Computed values

monoclinic Sn₃Ni₃Si [No. 8] / WC (remark: doubtful: it includes the strain energy of another functional's geometry) / heat of formation -0.28 eV per atom
monoclinic CoFeB₂ [No. 11], biaxial ε_∥ = -3%, (100) plane / DFT (PBEsol) / d_max from Co to its first coordination shell 2.174 angstrom / perpendicular strain ε_⊥ along the (100) normal 3.071 %
Cu3GeTe [Pmmm] / DFT (PBEsol) / electronic DOS in a window of about ±0.2 eV centered on the Fermi energy 0.568 states/eV per atom
tetragonal Ti₂LaNaSe₆ [No. 123] / DFT (PBE) / electronic DOS in a window of about ±0.2 eV centered on the Fermi energy 0.334 states/eV per atom
2H-AlP, lattice parameters set to GaP values / PBE+D3(BJ) / calculated direct gap E_g,dir 2.548 eV [lab value: unstrained AlP (zincblende, F-43m): smallest direct gap = 3.63 eV (4 K, optical)]
tetragonal TaYO₄ [No. 125] / SevenNet-l3i5 (machine-learned potential) / frequency of the lowest Γ-point optical mode (negative values denote imaginary frequencies) 37.72 cm-1
tetragonal TiHfPb₂O₆ [No. 99], biaxial ε_∥ = +0.8%, (001) plane / DFT (PBEsol) / calculated direct gap E_g,dir 2.010 eV
WRuN2 [P3m1] / DFT (PBEsol) / mean atomic volume 11.1 Å³/atom
orthorhombic NbTa₃C₄ [No. 65] / WC / electronic DOS in a window of about ±0.2 eV centered on the Fermi energy 0.333 states/eV per atom
pirquitasite (SnZnAg₂S₄) [No. 82] / SevenNet-0 (machine-learned potential) / mean atomic volume 23.7 Å³/atom
tetragonal HfCaO₂S [No. 123] / GW (G0W0 from PBEsol) / calculated direct gap E_g,dir 4.179 eV
trigonal Ga₃InSe₂S₂ [No. 156], +3% biaxial strain in (0001), no Poisson relaxation / DFT-LDA / hole eff. mass (directional harmonic avg.) 0.166 mₑ / E(ε) − E(0) 15.57 meV/atom / average in-plane normal stress (+ tensile, − compressive) 3.349 GPa
cubic FeCrLa₂O₆ [No. 225] / DFT (PBE) (remark: not the ground state) / mean atomic volume 12.1 Å³/atom
tetragonal MgHgSeTe [No. 123] / DFT (PBEsol) / density 7.328 g cm⁻³ / ⟨d_NN⟩ 2.873 angstrom / lattice constant a 4.064 angstrom / cell length c 5.921 angstrom / average first-shell bond length around the Mg site 2.873 angstrom
Ru2RhCo [Pmm2] / DFT (PBEsol) / electronic DOS in a window of about ±0.4 eV centered on the Fermi energy 1.190 states/eV per atom / max. atomic spin moment m_s 1.124 μ_B
monoclinic TaHfC₂ [No. 12], ordered C2/m structure / PET-OMAD-S (machine-learned potential) / shear modulus (VRH average) 168.7 GPa / VRH Young's modulus 418.5 GPa / ω_max(Γ) of the simulation cell 665.1 cm-1 / energy relative to the ordered Cm structure 2.817 meV/atom / Poisson's ratio ν_H in the Hill approximation 0.240 / speed of sound (longitudinal, polycrystalline) 5.971 km/s [lab value: TaHfC2 (alloy, Fm-3m): Young's modulus = 549 GPa (95.7% dense)]